Simulation summary

[rev-vdW-DF2] rhombohedral Hf1 O3 Sn1 (R-3): average volume per atom = 17 A^3/atom
[PBEsol] monoclinic Ge1 Pt4 Si1 (C2/m): average volume per atom = 16 A^3/atom
[PBEsol] orthorhombic Al2 Ga1 In1 Te4 (I222): average volume per atom = 27 A^3/atom
[MACE-MPA-0 (machine-learned potential)] W3Ge2Si4 (C2/m): average volume per atom = 14 A^3/atom
[PET-OMat-S (machine-learned potential)] rhombohedral Hg2 S5 Zn3 (R3m): average volume per atom = 23 A^3/atom
[SevenNet-0 (machine-learned potential)] hexagonal Mo1 P1 Zr1 (P-62m): average volume per atom = 16 A^3/atom
[PBE] SnSiO4 (Pmn21): average volume per atom = 10 A^3/atom
[SevenNet-l3i5+D3(BJ) (machine-learned potential)] CuAu-ordered AlGaN2 (P-4m2): average volume per atom = 11 A^3/atom
[PET-OMat-S (machine-learned potential)] tetragonal Al1 Co1 Rh1 Ti1 (P4mm): average volume per atom = 13 A^3/atom
[PET-OMat-S (machine-learned potential)] WIr2 (Fd-3m): average volume per atom = 16 A^3/atom
[PBE] Mo (Im-3m): average volume per atom = 16 A^3/atom; vs experiment: volume = 15.58 Å³/atom (diffraction)
[vdW-DF-cx] cubic strontium (Fm-3m): average volume per atom = 48 A^3/atom; vs experiment: volume = 56.32 Å³/atom (diffraction)
[PBE] rhombohedral Co1 Ge2 Ni1 Si2 (R3m): average volume per atom = 14 A^3/atom
[MACE-MPA-0 (machine-learned potential)] BaPbZr2O6 (Pmm2): average volume per atom = 15 A^3/atom
[PBEsol] monoclinic Ba1 C4 N4 S4 Sr1 (C2): average volume per atom = 20 A^3/atom
[PBEsol] Ga3AsSbP (Cm): average volume per atom = 24 A^3/atom
[LAK] cubic perovskite strontium titanium trioxide: average volume per atom = 12 A^3/atom; vs experiment: volume = 11.91 Å³/atom (diffraction)
[PBE] monoclinic Al3 In1 N6 Sc2 (Cm): average volume per atom = 10 A^3/atom
[PET-OMat-S+D3(BJ) (machine-learned potential)] trigonal Se1 Te1 W1 (P-3m1): average volume per atom = 22 A^3/atom
[PET-OMAD-S (machine-learned potential)] rhombohedral C1 Ge1 Si1 Sn1 (R3m): average volume per atom = 18 A^3/atom
[PBE] cubic Ge1 Si4 Sn3 (P-43m): average volume per atom = 26 A^3/atom
[PBEsol] tetragonal lithium iron dioxide (I4_1/amd): average volume per atom = 8 A^3/atom
[MACE-MPA-0 (machine-learned potential)] chalcopyrite copper thiogallate (I-42d): average volume per atom = 19 A^3/atom; vs experiment: volume = 18.72 Å³/atom (diffraction)
[PET-OMAD-S (machine-learned potential)] Hf3TiCN3 (P4mm): average volume per atom = 11 A^3/atom
[Stillinger-Weber (force field)] monoclinic Cd1 Hg5 S5 Se1 (Pm): average volume per atom = 26 A^3/atom
[MACE-MPA-0+D3(BJ) (machine-learned potential)] monoclinic Cd3 O4 Zn1 (C2/m): average volume per atom = 12 A^3/atom
[r2SCAN] monoclinic Hg2 S1 Te2 Zn1 (Cm): average volume per atom = 30 A^3/atom
[MACE-MPA-0 (machine-learned potential)] monoclinic Lu1 O16 Sc1 Ta4 Y2 (C2): average volume per atom = 12 A^3/atom
[PBE] perovskite barium zirconium trisulfide (Pnma): average volume per atom = 25 A^3/atom
[PBEsol] rhombohedral Ga1 In1 N1 Sb1 (R3m): average volume per atom = 21 A^3/atom
[MACE-MPA-0 (machine-learned potential)] orthorhombic Ga2 P1 Sb1 (Pmn2_1): average volume per atom = 25 A^3/atom
[PET-OMat-S (machine-learned potential)] monoclinic Al5 Ga1 P6 (C2/m): average volume per atom = 16 A^3/atom